PtReSe4 (P3m1, No. 156), at 4.5 GPa by LDA -> density of states within about 0.2 eV of the Fermi level 0.643 states/eV per atom, spin polarisation near the Fermi level 59.12 %, largest spin moment on one atom 0.701 μB
WTi3Si4 (Pm, No. 6), -1% uniaxial strain along [100] by PBEsol -> density of states within about 0.2 eV of the Fermi level 0.571 states/eV per atom, energy relative to the unstrained cell 1.396 meV/atom, uniaxial stress, positive in tension -3.063 GPa
Ni (Fd-3m, No. 227) by LDA -> density of states within about 0.2 eV of the Fermi level 2.037 states/eV per atom, spin polarisation near the Fermi level -55.90 %, largest spin moment on one atom 0.446 μB; vs measured: Ni (fcc, Fm-3m): ordered moment = 0.6 μB (for Ni, 0 K, neutron diffraction)
Nb2Si3C5 (R3m, No. 160) by PBEsol -> density of states within about 0.2 eV of the Fermi level 0.245 states/eV per atom
B1 ZrN, -1.6% uniaxial strain along [001] by PBEsol -> density of states within about 0.2 eV of the Fermi level 0.328 states/eV per atom, mean Fermi velocity 10.21 10⁵ m/s
HgZrNSb (P3m1, No. 156), on the lattice of HgTiNSb by PBE (remark: doubtful) -> density of states within about 0.2 eV of the Fermi level 0.185 states/eV per atom
FePtNi (Imm2) by PBE+rVV10L -> density of states within about 0.2 eV of the Fermi level 0.827 states/eV per atom, mean Fermi velocity 3.406 10⁵ m/s, spin polarisation near the Fermi level -48.26 %, largest spin moment on one atom 2.909 μB
BiFeTe3 (Pm-3m, No. 221) by r²SCAN+rVV10 -> density of states within about 0.2 eV of the Fermi level 0.797 states/eV per atom, spin polarisation near the Fermi level -42.95 %, largest spin moment on one atom 2.786 μB
L12 LaSn3 (Pm-3m, No. 221) by WC (remark: doubtful) -> density of states within about 0.2 eV of the Fermi level 0.589 states/eV per atom
HfZrNiP (P21/m, No. 11) by PW91 -> density of states within about 0.2 eV of the Fermi level 0.725 states/eV per atom
PtNi3Al4 (Cmmm, No. 65), +4.5% shear strain between [001] and [010] by rev-vdW-DF2 -> density of states within about 0.2 eV of the Fermi level 0.371 states/eV per atom
ZnAl2Te4, 2D form by PBE+D3(BJ) -> density of states within about 0.2 eV of the Fermi level 0.208 states/eV per atom
ordered Zr0.5Hf0.5Si (Pmmm, No. 47) by RPBE -> density of states within about 0.2 eV of the Fermi level 0.453 states/eV per atom, mean Fermi velocity 4.164 10⁵ m/s
NiPt (R-3m, No. 166) by PBE -> density of states within about 0.2 eV of the Fermi level 1.518 states/eV per atom, mean Fermi velocity 3.022 10⁵ m/s, spin polarisation near the Fermi level -60.08 %, largest spin moment on one atom 0.791 μB, Drude plasma energy (mean over directions) 6.562 eV, Drude plasma energy (in the basal plane) 7.010 eV; vs measured: Ni0.5Pt0.5 (alloy, Fm-3m): ordered moment = 0.28 μB (for Ni, magnetic diffuse neutron scattering)
Ag2CuIn (Pmm2) by PBE -> density of states within about 0.2 eV of the Fermi level 0.340 states/eV per atom
TaMo3CN (Cm, No. 8), +1.5% biaxial strain in the (001) plane by r2SCAN -> density of states within about 0.2 eV of the Fermi level 0.552 states/eV per atom, energy relative to the unstrained cell 7.212 meV/atom, mean in-plane stress, positive in tension 5.840 GPa